Compound	Symmetry	Functional	Volume per atom [Å3/atom]	experiment
ScMgPt2	P4/mmm	r2SCAN	17	-
TaI$_2$ClF$_6$	Cc	rev-vdW-DF2	24	-
KAuTe$_2$	C2/m	r2SCAN+rVV10	36	-
WI$_4$Cl$_2$	P-1	r2SCAN+rVV10	33	-
ZnC$_2$	P-3m1	r2SCAN+rVV10	11	-
Cs$_2$AgAuS$_2$	C2/m	r2SCAN+rVV10	32	-
Li$_4$FeO$_5$	I4/m	r2SCAN	8	-
TaB	I4$_1$/amd	r2SCAN	11	TaB (Cmcm): volume 11.21 Å³/atom (diffraction)